Simulation summary

With WC, we obtain for B2 CoSi ((001) in-plane biaxial strain of -1.5%) a N(E) within ~0.2 eV of EF of 0.783 states/eV per atom, an average band velocity magnitude at EF of 2.911 10⁵ m/s, a DOS spin polarization near EF of -46.19 % and a largest atomic spin magnetic moment of 0.481 Bohr magnetons.
Calculations on Sr2AgMg (Amm2) with r2SCAN+D3(BJ) yield a volume of 34.7 Å³/atom.
Calculations on orthorhombic TiNb2VN4 (Pmm2, #25) with PET-OMAD-S (machine-learned potential) yield a bulk modulus B0 of 290 GPa.
With DFT-PBEsol, we obtain for orthorhombic ordered CsBr0.75I0.25 (Cmmm, #65) a volume of 48.8 Å³/atom.
Calculations on cubic Ni2AgZn (Fm-3m, #225) (at p = 16 GPa) with HISS yield a calculated band-gap energy of 0.00 eV.
With MACE-MPA-0+D3(BJ) (machine-learned potential), we obtain for rhombohedral ScInS2 (R-3m, #166) ((0001) in-plane biaxial strain of -1.5%) a volume of 21.3 Å³/atom.
With DFT-r2SCAN, we obtain for cubic YZrInGa (F-43m, #216) a volume of 22.5 Å³/atom.
With DFT-HSE06, we obtain for tetragonal ordered Cs0.5RbK0.5S (P-4m2, #115) a calculated lowest direct bandgap of 2.926 eV.
Calculations on CrC2 (P6/mmm) with DFT-PBEsol (remark: not the ground state) yield an E_f of 0.91 eV per atom.
With r2SCAN+SOC, we obtain for fluorite-type LaH2 (Fm-3m) a N(E) within ~0.4 eV of EF of 0.298 states/eV per atom, an orientationally averaged unscreened plasma frequency of 3.969 eV and an orientation-averaged ρλ product of 17.40 10⁻¹⁶ Ω m². Experiment gives LaH2 (Fm-3m) a plasma energy of 3.88 eV (film, ellipsometry).
With PET-OMAD-S (machine-learned potential), we obtain for scheelite ZrGeO4 a volume of 10.4 Å³/atom. Experiment gives it a volume of 10.41 Å³/atom (diffraction).
Calculations on monoclinic Ra2LaBiO6 (C2/m, #12) with DFT-PBEsol yield a static dielectric constant of 26.4.
With DFT-r2SCAN, we obtain for monoclinic Al3InSnO8 (Cm, #8) an avg. distance from In to its 4 NNs of 2.109 Å and an avg. distance from Al to its 4 NNs of 1.833 Å.
With DFT-HSE06, we obtain for rhombohedral ordered Mg0.25Hg0.75S0.5Se0.5 (R3m, #160) a volume of 21.5 Å³/atom.
With HSEsol, we obtain for tetragonal Y2SiS (P4/mmm, #123) a volume of 22.4 Å³/atom.
Calculations on tetragonal MgCoGa (I4mm, #107) (lattice fixed to that of MgRuGa) with DFT-HSE06 yield a calculated band-gap energy of 0.00 eV.
Calculations on tetragonal SiS2 (I-42d) (+2.25% uniaxial strain along [110], other dimensions held) with DFT-HSE06 yield a calculated lowest direct bandgap of 4.461 eV.
With SCAN, we obtain for Li2GeI4 (C2/m) a volume of 31.7 Å³/atom.
With PET-OMat-S (machine-learned potential), we obtain for monoclinic Zn2CdC3N6 (C2/m, #12) an E_f of -0.05 eV per atom.
Calculations on TlInBi2O8 (C2/m) with DFT-PBEsol (remark: doubtful: the cell and its end members may not have kept one structure) yield a mixing enthalpy with respect to Cmcm InBiO4 and Cmcm TlBiO4 of 94.50 meV atom⁻¹.
Calculations on orthorhombic Sc4NSe3 (Cmmm, #65) with DFT-HSE06 yield an E_f of -1.74 eV per atom.
With DFT-r2SCAN, we obtain for tetragonal zircon BiVO4 (I41/amd, #141) ((001) in-plane biaxial strain of -1.6%) (remark: without LO-TO splitting) a highest phonon wavenumber at q = 0 (without LO–TO splitting) of 892 cm-1. As measured, unstrained BiVO4 (I41/amd) has a highest zone-centre phonon of 858 cm⁻¹ (Raman).
Calculations on tetragonal WPtCd (P4/nmm, #129) (+3% biaxial strain in (001), no Poisson relaxation) with DFT-HSE06 yield a calculated band-gap energy of 0.00 eV.
Calculations on monoclinic Ba2MgIn3 (Cm, #8) ((001) in-plane biaxial strain of +1.5%) with DFT-r2SCAN yield a lattice constant a of 12.47 Å, a b of 5.314 Å, a c lattice constant of 8.658 Å, a D_calc of 5.269 g cm⁻³, a mean nearest-neighbour (NN) spacing of 3.224 Å and a shortest Ba–neighbor distance in the first coordination shell of 3.581 Å.